rVV10 predicts that Ge2BiNbO6 (R3) has an atomic volume of 16 Å³/atom.

DFT (r2SCAN) gives AgAlSe2O8 (C2/m) an atomic volume of 13 Å³/atom.

PET-OMat-S (machine-learned potential) gives K2LiScBr6 (I4/m) an atomic volume of 31 Å³/atom.

DFT (r2SCAN) predicts that B2 KH (+2.4% biaxial strain in the (001) plane) (remark: doubtful) has an atomic volume of 20 Å³/atom. Experiment gives unstrained KH (Fm-3m) a volume of 23.15 Å³/atom (diffraction).

PET-MAD-S 1.6 (machine-learned potential) predicts that α-MoB2 (P6/mmm) has an atomic volume of 9 Å³/atom. Experimentally, it has a volume of 8.14 Å³/atom (diffraction).

PET-OMat-S (machine-learned potential) gives Sc3Au2Sn3 (P-62m) an atomic volume of 22 Å³/atom.

r2SCAN+rVV10 gives ZnPSe2S (P-1) an atomic volume of 22 Å³/atom.

DFT (LDA) predicts that Ga2B2P3Sb (R3m) has an atomic volume of 17 Å³/atom.